Simulation summary

Calculations on CaCu5-type LaNi5 [P6/mmm] with DFT (LDA) (remark: doubtful) yield a volume of 13.2 Å³ per atom. Experiment gives LaNi5 (P6/mmm) a volume of 14.42 Å³/atom (diffraction). With MACE-MPA-0 (machine-learned potential), we obtain for V3Co4Ge2Si2 [Immm] (remark: without LO-TO splitting) a highest zone-center phonon frequency of 444 cm⁻¹. With PET-MAD-S 1.6 (machine-learned potential), we obtain for CsBrF2 [P63/mmc] (remark: without LO-TO splitting) a highest zone-center phonon frequency of 491 cm⁻¹. Calculations on YPd5Al4 [P4/mmm] with HSE03 (remark: doubtful) yield a density of states within about 0.2 eV of the Fermi level of 0.333 states/eV per atom. Calculations on RbMg3CdP3 [Pmm2] with DFT (LDA) yield an elastic Debye temperature of 293.1 K. Calculations on LaB4C4 [P-6m2] with hybrid DFT (HSE06) yield a calculated band gap of 0.00 eV. Calculations on LuSc3Ru6Ni2 [R3m] with PET-OMat-S (machine-learned potential) yield a bulk modulus of 174 GPa. Calculations on Zr6CN5 [C2/m] (+2% uniaxial strain along [010]) with SevenNet-0 (machine-learned potential) yield a volume of 12.5 Å³ per atom. With MACE-MPA-0 (machine-learned potential), we obtain for NiV2S4 [C2/m] a shear modulus (Hill average) of 46.99 GPa, a Young's modulus (Hill average) of 118.1 GPa, a Poisson's ratio (Hill average) of 0.257, a longitudinal speed of sound in a polycrystal of 5.575 km/s, a transverse speed of sound in a polycrystal of 3.190 km/s and an elastic Debye temperature of 429.4 K. With CHGNet 0.3.0 (machine-learned potential), we obtain for Mg3ZnN2O [P4/mmm] a shear modulus (Hill average) of 33.82 GPa, a Young's modulus (Hill average) of 90.85 GPa, an elastic constant C11 of 174.8 GPa, an elastic constant C12 of 47.41 GPa, an elastic constant C13 of 63.23 GPa and an elastic constant C33 of 173.3 GPa. With PET-MAD-S 1.6 (machine-learned potential), we obtain for Ba2ZnAsBi [P21/m] (under biaxial strain of -1% in the (010) plane) an energy relative to the unstrained cell of 1.235 meV/atom and a mean in-plane stress, positive in tension of -0.546 GPa. With SG4, we obtain for Ta8V [I4/mmm] a density of states within about 0.2 eV of the Fermi level of 1.399 states/eV per atom. With DFT (PBEsol), we obtain for Ag3LaAs2 [P-3m1] a lowest optical phonon at the zone centre (negative if imaginary) of 75.89 cm⁻¹, a reflectance at 589 nm of 52.70 %, a refractive index at 589 nm of 3.678, an extinction coefficient at 589 nm of 3.036, a refractive index at 193 nm of 1.529 and an extinction coefficient at 193 nm of 1.989. Calculations on BaZnBiSb [I4/mmm] with DFT (r2SCAN) yield a density of states within about 0.2 eV of the Fermi level of 0.178 states/eV per atom, a shear modulus (Hill average) of 22.64 GPa, a Young's modulus (Hill average) of 56.88 GPa, an elastic constant C11 of 78.57 GPa, an elastic constant C12 of 30.39 GPa and an elastic constant C13 of 22.81 GPa. With rigid-ion Morse (force field), we obtain for ilmenite-type MgGeO3 (+0.5% [0001] uniaxial strain) an energy relative to the unstrained cell of 0.211 meV/atom and a uniaxial stress, positive in tension of 1.344 GPa. Calculations on ordered Ba0.5Sr0.5TiO3 [P4mm] (under biaxial strain of -0.8% in the (001) plane) with DFT (r2SCAN) yield an energy relative to the unstrained cell of 1.733 meV/atom and a mean in-plane stress, positive in tension of -2.648 GPa. With HISS, we obtain for KHBr2 [R-3m] (remark: without LO-TO splitting) a highest zone-center phonon frequency of 702 cm⁻¹. With DFT (r2SCAN), we obtain for Mo4Cu3 [Fmmm] (+3.6% [001] uniaxial strain) a volume of 14.1 Å³ per atom. With MACE-MPA-0 (machine-learned potential), we obtain for AgSn2Sb [R-3m] a volume of 26.8 Å³ per atom. Calculations on C10H24Cu2N4O8 [P-1] (at 8 GPa) with CHGNet 0.3.0+D3(BJ) (machine-learned potential) (remark: not the ground state; without LO-TO splitting) yield a highest zone-center phonon frequency of 3093 cm⁻¹. With PBEsol+D3(BJ), we obtain for tetragonal HgO a volume of 13.9 Å³ per atom. When HgO (Imm2) is measured, the volume is 16.13 Å³/atom (diffraction). Calculations on ZrTa3Si2C6 [P3m1] with DFT (PBEsol) yield a volume of 13.1 Å³ per atom. Calculations on InAl4N2As3 [R3m] with PET-OMat-S (machine-learned potential) (remark: without LO-TO splitting) yield a highest zone-center phonon frequency of 672 cm⁻¹. Calculations on C8H12P4 [P-1] with rVV10 yield a volume of 12.1 Å³ per atom. With HISS, we obtain for Sc5Cu4Al [P4/mmm] (+1.5% uniaxial strain along [100]) a density of states within about 0.2 eV of the Fermi level of 0.494 states/eV per atom. With DFT (PBEsol), we obtain for LiAgScAlS4 [I-4] (on the lattice of LiAgAlGaS4) a bulk modulus of 65 GPa. Calculations on MoPd2 [Fmmm] (on the lattice of CrPd2) with AM05 yield a density of states within about 0.4 eV of the Fermi level of 0.709 states/eV per atom. With hybrid DFT (HSE06), we obtain for Ba2ScSnO6 [Fm-3m] a density of states within about 0.4 eV of the Fermi level of 0.592 states/eV per atom. With DFT (PBEsol), we obtain for Ru3NiAl4 [Cmmm] a volume of 12.9 Å³ per atom. Calculations on Fe4IrPd3 [P4/mmm] with PET-OMat-S (machine-learned potential) yield a volume of 13.6 Å³ per atom. With SCAN, we obtain for ordered In0.25Al0.75As0.25Sb0.75 [P3m1] a formation energy of -0.24 eV per atom. With PET-MAD-S 1.6 (machine-learned potential), we obtain for ordered Sr0.8Ba0.2S [I4/m] a formation energy of -2.49 eV per atom.